BaO4W (space group I41/amd, #141) | r2SCAN meta-GGA | rigidity modulus 14 GPa | modulus of elasticity in tension 38 GPa
rutile-type O2Zr (space group P42/mnm, #136) | GGA-PBE | rigidity modulus 93 GPa | modulus of elasticity in tension 241 GPa [measured: O2Zr (P21/c): Young's modulus 244 GPa (powder, compiled measurements extrapolated to zero porosity); O2Zr (monoclinic, P21/c): shear modulus 97 GPa (polycrystal, extrapolated to zero porosity)]
T′-phase CuNd2O4 | GGA-PBE | rigidity modulus 58 GPa | modulus of elasticity in tension 153 GPa
C3V4 (space group Pm-3m, #221) | r2SCAN meta-GGA | rigidity modulus 145 GPa | modulus of elasticity in tension 367 GPa
NaO6Se2Tl3 (space group P-3m1, #164) | r²SCAN+rVV10 | rigidity modulus 9 GPa | modulus of elasticity in tension 25 GPa
Rh3Te (space group P63/mmc, #194) | GGA-PBE | rigidity modulus 27 GPa | modulus of elasticity in tension 77 GPa
Al2Ge2La (space group P-3m1, #164) | r2SCAN meta-GGA | rigidity modulus 39 GPa | modulus of elasticity in tension 100 GPa
Co3Al2Si2 (space group Cmmm) | r2SCAN meta-GGA | rigidity modulus 119 GPa | modulus of elasticity in tension 296 GPa
Bi4La2Zn (space group P-4m2, #115) | r2SCAN meta-GGA | rigidity modulus 28 GPa | modulus of elasticity in tension 72 GPa
EuIn2Ni (space group Cmcm, #63) | r2SCAN meta-GGA | rigidity modulus 30 GPa | modulus of elasticity in tension 78 GPa
Be3Pd2Ru (space group P4/mmm, #123) | r2SCAN meta-GGA | rigidity modulus 93 GPa | modulus of elasticity in tension 240 GPa
Cl2Mg5N2Te (space group I4/mmm, #139) | r²SCAN+rVV10 | rigidity modulus 29.8 GPa | modulus of elasticity in tension 72.2 GPa
BiRhTb (space group P63mc, #186) | r2SCAN meta-GGA | rigidity modulus 30 GPa | modulus of elasticity in tension 81 GPa
sinoite (N2OSi2) | r2SCAN meta-GGA | rigidity modulus 101.8 GPa | modulus of elasticity in tension 244 GPa [measured: shear modulus 92 GPa (ceramic, hot-pressed), Young's modulus 216.5 GPa (polycrystal, 100% dense, ultrasonic pulse-echo overlap and resonance)]
AsGaO3 (space group P6322, #182) | r²SCAN+rVV10 | rigidity modulus 30 GPa | modulus of elasticity in tension 77 GPa
H2NaO4Ta (space group Fdd2, #43) | r²SCAN+rVV10 | rigidity modulus 59 GPa | modulus of elasticity in tension 151 GPa
YU2S2 (space group P-3m1) | r2SCAN meta-GGA | rigidity modulus 55 GPa | modulus of elasticity in tension 141 GPa
Th2CH3 (space group P-3m1, #164) | r2SCAN meta-GGA | rigidity modulus 63.3 GPa | modulus of elasticity in tension 164 GPa
O3Sb2 (space group P21/m, #11) | r²SCAN+rVV10 | rigidity modulus 16.5 GPa | modulus of elasticity in tension 40.4 GPa
marcasite LiO2 (space group Pnnm) | r2SCAN meta-GGA | rigidity modulus 37.7 GPa | modulus of elasticity in tension 92 GPa
Fe2KS3 (space group Cmcm, #63) | r2SCAN meta-GGA | rigidity modulus 11 GPa | modulus of elasticity in tension 29 GPa
ilmenite-type LiAsO3 (space group R-3) | GGA-PBE | rigidity modulus 40 GPa | modulus of elasticity in tension 104 GPa
B2HfIr2Ta2 (space group Cmmm, #65) | r2SCAN meta-GGA | rigidity modulus 140 GPa | modulus of elasticity in tension 359 GPa
Cd3As2 (space group P42/nmc) | r²SCAN+rVV10 | rigidity modulus 21 GPa | modulus of elasticity in tension 55 GPa [measured: Cd3As2 (I41/acd): Young's modulus 49 GPa (polycrystal, ultrasonic wave velocities)]
BBe2F2KO3 (space group R-3c, #167) | r²SCAN+rVV10 | rigidity modulus 42 GPa | modulus of elasticity in tension 101 GPa
Pt3Ta (space group Pmmn, #59) | GGA-PBE | rigidity modulus 90.9 GPa | modulus of elasticity in tension 244 GPa
CaCu2Si2 (space group I4/mmm, #139) | r2SCAN meta-GGA | rigidity modulus 61 GPa | modulus of elasticity in tension 152 GPa
Bi2Pd3 (space group Pmmn, #59) | r2SCAN meta-GGA | rigidity modulus 13 GPa | modulus of elasticity in tension 38 GPa
MoBe2C2 (space group P63/mmc) | GGA-PBE | rigidity modulus 234 GPa | modulus of elasticity in tension 542 GPa
T2-Al2C2Mg (space group P-3m1, #164) | r²SCAN+rVV10 | rigidity modulus 103 GPa | modulus of elasticity in tension 249 GPa
CdRaTl (space group P63/mmc, #194) | r2SCAN meta-GGA | rigidity modulus 15 GPa | modulus of elasticity in tension 38 GPa
Pd2ZnAl (space group Fm-3m) | r2SCAN meta-GGA | rigidity modulus 41 GPa | modulus of elasticity in tension 113 GPa